Within TM, AgPtCuAl5 in P4mm (+1.5% uniaxial strain along [001], other dimensions held) is found to have an average DOS within approximately ±0.2 eV of the Fermi level of 0.301 states/eV per atom.
Within r²SCAN+D3(BJ), PdO$_2$F$_5$ in P1 (at p = 1.5 GPa) is found to have an average DOS within approximately ±0.2 eV of the Fermi level of 0.681 states/eV per atom.
SrIrNi in Imma was studied in r²SCAN-L, where its average DOS within approximately ±0.2 eV of the Fermi level equals 0.730 states/eV per atom.
ordered Cd$_{0.6}$Zn$_{0.4}$Te in Cm was studied in PBEsol, where its theoretical lowest direct band-gap energy E$_{dir}$ equals 0.823 eV. In the lab, Cd0.6Zn0.4Te (alloy, F-43m) shows a band gap of 1.84 eV (film, 4.5 K, exciton photoluminescence plus binding energy).